{"formula": "InS", "sg": "R3m", "xc": "r²SCAN+rVV10", "remark": "without LO-TO splitting", "highest-frequency Γ mode without LO–TO splitting [cm-1]": 267, "measured": "InS (Pnnm): highest zone-centre phonon 317.6 cm⁻¹ (single crystal, 300 K, Raman scattering)"}
{"formula": "MnGa", "sg": "R-3m", "case": "at 300 K", "xc": "DFT-r2SCAN", "force from third-order IFCs as % of that from second-order IFCs at classical thermal displacements": 19, "4ph percentage of the scattering rate of heat-carrying modes": 10, "coherences' conductivity κ_C as a percentage of total lattice thermal conductivity": 23}
{"formula": "rhombohedral silver tantalate", "sg": "R3c", "xc": "DFT-r2SCAN", "remark": "signs depend on the cell's orientation", "d33 coefficient for second-harmonic generation [pm/V]": -4.38, "d22 coefficient for second-harmonic generation [pm/V]": -1.29, "d31 coefficient for second-harmonic generation [pm/V]": -1.08}
{"formula": "MoCu3La4O12", "sg": "P21/m", "xc": "DFT-r2SCAN", "nearest-neighbour bond length d(Cu–O) [angstrom]": 1.82, "nearest-neighbour bond length d(Mo–O) [angstrom]": 1.82, "nearest-neighbour bond length d(La–O) [angstrom]": 2.40}
{"formula": "Y6MnSn2S14", "sg": "P3", "case": "at 600 K", "xc": "DFT-r2SCAN", "phononic part of the thermal conductivity [W/m-K]": 0.74, "lattice thermal conductivity without isotope scattering [W/m-K]": 0.74, "phonon thermal conductivity for a grain size of 100 nm [W/m-K]": 0.68, "lattice thermal diffusivity α_L [mm²/s]": 0.40, "ρc_v [MJ/(m³ K)]": 1.83, "heat-capacity-weighted relative anharmonic linewidth (% of phonon frequency)": 5.4}
{"formula": "Gd2VO8As", "sg": "I-4m2", "xc": "DFT-r2SCAN", "vibrational contribution to the free energy at 50 K [meV per atom]": 71, "vibrational contribution to the free energy at 100 K [meV per atom]": 69, "vibrational contribution to the free energy at 200 K [meV per atom]": 59, "vibrational contribution to the free energy at 298 K [meV per atom]": 41, "vibrational contribution to the free energy at 600 K [meV per atom]": -47, "vibrational contribution to the free energy at 1000 K [meV per atom]": -219}
{"formula": "SnMgAg2Te4", "sg": "I-4", "xc": "r²SCAN+rVV10", "remark": "without LO-TO splitting", "highest-frequency Γ mode without LO–TO splitting [cm-1]": 253}
{"formula": "HfTe5", "sg": "Cmcm", "case": "electrons", "xc": "HSE06 + SOC", "Seebeck coefficient at 900 K and a carrier concentration of 1e+18 cm⁻³ [μV/K]": -68, "Seebeck coefficient at 900 K and a carrier concentration of 1e+19 cm⁻³ [μV/K]": -93, "Seebeck coefficient at 900 K and a carrier concentration of 1e+20 cm⁻³ [μV/K]": -212, "Seebeck coefficient at 900 K and a carrier concentration of 1e+21 cm⁻³ [μV/K]": -114}
{"formula": "thulium disilicate (Tm2Si2O7)", "sg": "C2/m", "case": "holes", "xc": "r²SCAN + SOC", "Seebeck coefficient at room temperature and a carrier concentration of 1e+18 cm⁻³ [μV/K]": 688, "Seebeck coefficient at room temperature and a carrier concentration of 1e+19 cm⁻³ [μV/K]": 490, "Seebeck coefficient at room temperature and a carrier concentration of 1e+20 cm⁻³ [μV/K]": 296, "Seebeck coefficient at room temperature and a carrier concentration of 1e+21 cm⁻³ [μV/K]": 134}
{"formula": "Ga2SeS2", "sg": "Imm2", "xc": "r²SCAN + SOC", "remark": "The undoped crystal's own electrons and holes change the coefficient by 10 μV/K or more up to 10¹⁸ per cm³ at 900 K, and the second set's often at heavier doping and lower temperature too. Those values hang on the gap, and on giving electrons and holes the same relaxation time. r2SCAN usually makes a gap too narrow. HSE06 gives these bands a gap of 1.66 eV", "undoped electrical conductivity over relaxation time at 600 K [×10¹⁸ per Ω m s]": 9.7e-05, "undoped electrical conductivity over relaxation time at 900 K [×10¹⁸ per Ω m s]": 0.0069}
{"formula": "K2NiF4-type potassium tetrafluorozincate", "xc": "DFT-r2SCAN", "static relative permittivity": 7.2}
{"formula": "CaMnSiO4", "sg": "Pnma", "xc": "r²SCAN+U", "average phonon frequency of the Ca atoms [cm-1]": 230, "average phonon frequency of the Mn atoms [cm-1]": 182, "average phonon frequency of the Si atoms [cm-1]": 579, "average phonon frequency of the O atoms [cm-1]": 465}
{"formula": "TiFe2Ba3O9", "sg": "P63mc", "case": "calculated at 300 K", "xc": "r²SCAN+U", "force from third-order IFCs as % of that from second-order IFCs at classical thermal displacements": 16, "4ph percentage of the scattering rate of heat-carrying modes": 5, "coherences' conductivity κ_C as a percentage of total lattice thermal conductivity": 18}
{"formula": "Ba7FeB6O18", "sg": "R-3", "case": "calculated at 300 K", "xc": "r²SCAN+U", "remark": "metallic, and in good metals electrons carry most of the heat; the lattice part leaves out scattering by electrons, so may be too high", "a-axis lattice thermal conductivity [W/m-K]": 1.0, "lattice thermal conductivity along [010] [W/m-K]": 1.0, "κ_ph ∥ c [W/m-K]": 1.1}
{"formula": "manganese orthotellurate (Mn3TeO6)", "sg": "R-3", "xc": "r²SCAN+U", "remark": "without LO-TO splitting", "highest-frequency Γ mode without LO–TO splitting [cm-1]": 708}
{"formula": "Fe4CoZnO8", "sg": "F-43m", "xc": "r²SCAN+U and HSE06", "maximum squared thickness-shear coupling factor [%]": 0.0, "largest thin-film piezoelectric coefficient e_31,f [C/m2]": 0.02, "highest piezoelectric harvester figure of merit [GPa]": 0}